Formula  Symmetry  System  measured  Method  Remark  Result
ScAlSi2O7  C2  -  -  r2SCAN  without LO-TO splitting  top optical phonon 1103 cm⁻¹
NbMo2  Fd-3m  -  -  r2SCAN  -  density 9.223 g/cm³; mean distance to the nearest neighbour 2.778 Å; lattice constant a 7.430 Å; mean distance from Mo to its 6 nearest neighbours 2.627 Å
Al5PAsSb3  R3m  -  -  HSE06  -  mean electron mass 0.16 electron masses
CuSiO3  Pmma  +3% uniaxial strain along [010], other dimensions held  -  rMS-RPBEl  not the ground state  largest spin moment on one atom 0.696 μB
NaH3N3C3O3Cl  R3m  (0001) biaxial strain, ε = -2.25%  -  HLE16  -  mean electronic relative permittivity 2.107; long-wavelength refractive index (mean over directions) 1.452; birefringence (extraordinary less ordinary index) -0.245
LaYO4  Cm  -  -  PET-OMat-S+D3(BJ) (machine-learned potential)  without LO-TO splitting  top optical phonon 814 cm⁻¹
delafossite ScCuO2  R-3m  -3.6% [0001] uniaxial strain, lateral dimensions fixed  unstrained ScCuO2 (3-layer polytype, R-3m): optical gap = 3.88 eV (powder, UV-vis absorption spectra)  sX-LDA  -  calculated band gap 3.97 eV
Mg2LaBiO6  R-3  -  -  HISS  -  calculated smallest direct gap 5.050 eV; hole mass (harmonic mean over directions) 1.294 m_e; shear modulus (Hill average) 76.12 GPa; Young's modulus (Hill average) 194.7 GPa; elastic constant C11 259.3 GPa; elastic constant C12 103.1 GPa
CaMg2Ni2  I4/mmm  -  -  rMS-RPBEl  -  density of states within about 0.2 eV of the Fermi level 0.474 states/eV per atom
LaTi2Zn  P4mm  -  -  PBEsol  -  density 6.268 g/cm³; mean distance to the nearest neighbour 2.828 Å; lattice constant a 3.082 Å; lattice constant c 8.367 Å; mean distance from the Ti site to its first shell of neighbours 3.033 Å
SrOs2O6  P-31m  -  -  PBEsol  doubtful: differences from other cells or methods may come from unequal k-meshes, smearings or other settings; without LO-TO splitting  top optical phonon 655 cm⁻¹
TaPd2Al  P4/mmm  -  -  r2SCAN  -  lowest optical phonon at the zone centre (negative if imaginary) 115.6 cm⁻¹